DFT results

| Crystal | Symmetry | Case | Theory | Remark | Calculated E_gap [eV] | observed |
|---|---|---|---|---|---|---|
| orthorhombic TiZr2O6 | Immm, No. 71 | at 1.5 GPa | r²SCAN | - | 2.13 | - |
| trigonal Gd2O3 (gadolinium(III) oxide) | P-3m1, No. 164 | on the lattice of La2O3 | PBE | - | 2.43 | unstrained Gd2O3 (bixbyite, Ia-3): band gap = 5.3 eV |
| LuBiAl2O6 | P4/mmm | at 10 GPa | SCAN | - | 3.29 | - |
| hexagonal Ti2InN | P6_3/mmc, No. 194 | - | LAK | - | 0.00 | band gap = 0 eV (Cr2AlC type, a metal, no gap) |
| Mg2Zn4S3Se3 | P3m1 | - | HSE06 | - | 2.83 | - |
| tetragonal lead titanium oxide | P4mm, No. 99 | - | GW (G0W0 from PBE) | - | 3.24 | - |
| wurtzite gallium(III) arsenide | - | -1.2% biaxial strain in the (0001) plane | PBEsol0 | - | 1.77 | unstrained GaAs (phase not stated): band gap = 1.4 eV (cesiated surface) |
| zinc-blende silicon carbide | - | +2% biaxial strain in the (001) plane | HSE06@PBE | - | 1.92 | unstrained SiC (cubic, F-43m): band gap = 2.39 eV (300 K) |
| GeTi3O8 | R3m | +2.4% biaxial strain in the (0001) plane | LDA | - | 3.45 | - |
| 2H-gallium(III) phosphide | - | -2.4% uniaxial strain along [0001] | PBEsol+SOC | - | 1.07 | GaP (wurtzite, P63mc): band gap = 2.13 eV (nanostructure, 4 K) |
| trigonal WMo2O6 | P3m1, No. 156 | - | PBE0@PBE | - | 1.88 | - |
| rhombohedral ordered SnS0.5Se0.5 | R-3m, No. 166 | - | HSE06@PBE | doubtful: the step to a band edge, which was taken from another method's bands, may not hold here | 0.28 | - |
| Nowotny–Juza lithium zinc nitride | - | - | GW (G0W0 from PBE) | - | 1.46 | band gap = 1.98 eV (photoacoustic spectroscopy) |
| lithium niobite (LiNbO2) | - | -2% biaxial strain in the (11-20) plane | optB88-vdW | - | 1.53 | - |
| 2H-WSSe | P63mc | +1% biaxial strain in the (0001) plane | HSE06@PBE | - | 1.22 | WSSe (P3m1): optical gap = 1.84 eV (film, 1 layer, photoluminescence band centre) |
| orthorhombic YSc2In2N5 | Immm, No. 71 | +1.6% biaxial strain in the (001) plane, other dimensions held | HSEsol | - | 1.79 | - |